W3Pt (space group Pm-3m) was studied in LDA, where its C44 equals 208.8 GPa, its Voigt-Reuss-Hill Poisson ratio ν_VRH equals 0.322, its longitudinal wave velocity of the polycrystalline aggregate equals 5.107 km/s, its transverse elastic wave velocity in the polycrystal equals 2.615 km/s and its θD^el equals 352.5 K.

Measurements on CrN (Fm-3m) find a Young's modulus of 400 GPa (B1-NaCl). Measurements on CrN (Fm-3m) find a C11 of 540 GPa (film, X-ray diffraction strain analysis of a polycrystalline coating). rock-salt CrN (space group #225) was studied in PBE (remark: not the ground state), where its density of states within about 0.2 eV of the Fermi energy equals 1.154 states/eV per atom, its mean magnitude of the group velocity on the Fermi surface equals 2.142 10⁵ m/s, its DOS spin polarization near EF equals 73.07 %, its GH equals 100.9 GPa, its Hill Young's modulus EH equals 259.3 GPa and its C11 equals 363.3 GPa.

Ba2NbTiO6 (space group P4/mmm) (+1.8% shear strain between [100] and [001]) was studied in PBEsol, where its density of states within about 0.2 eV of the Fermi energy equals 0.199 states/eV per atom, its E_strain equals 1.385 meV per atom and its stress in shear equals 1.884 GPa.

Ca2ZrHfO6 (space group P4/mmm) was studied in SevenNet-l3i5 (machine-learned potential), where its GH equals 85.40 GPa, its Hill Young's modulus EH equals 218.1 GPa, its C11 equals 270.6 GPa, its C12 equals 146.0 GPa, its C13 equals 72.62 GPa and its C33 equals 342.9 GPa.

BaSrZr2O6 (space group I4/mmm) was studied in rigid-ion Morse (force field), where its average volume per atom equals 14.6 Å³/atom.

TaSi₂C₃ (space group #156) was studied in PBEsol, where its a-axis lattice constant equals 3.157 Å, its c-axis lattice parameter equals 8.046 Å, its density ρ equals 6.530 g/cm³, its avg. NN distance rNN equals 1.931 Å, its distance from tantalum to the closest atom in its first coordination shell equals 2.038 Å and its maximum first-shell Ta–neighbour separation r_max equals 2.153 Å.

Experiment gives Cu (Fm-3m) a C44 of 75.1 GPa (A1, single crystal, 298 K, adiabatic). Within PBEsol, Cu is found to have a C44 of 92.13 GPa.

SnMnO₃ (space group #161) (+2% biaxial strain in the (0001) plane, other dimensions held) was studied in PBEsol, where its avg. NN distance rNN equals 2.090 Å, its distance from tin to the closest atom in its first coordination shell equals 2.087 Å and its maximum first-shell Sn–neighbour separation r_max equals 2.157 Å.

ZrCs₂Cl₃I₃ (space group #160) was studied in PBE (remark: doubtful: it includes the strain energy of another functional's geometry), where its formation energy equals -1.70 eV atom⁻¹.

An ultrathin sheet of GeBiSbTe₄ was studied in PBE (remark: doubtful), where its CBM depth below vacuum equals 4.17 eV.

Within PBEsol, BiCuF₄ (space group #65) (at 12 GPa) is found to have an average volume per atom of 13.4 Å³/atom.

GeScGaSe₄ (space group #119) was studied in PBEsol, where its formation energy equals -0.72 eV atom⁻¹.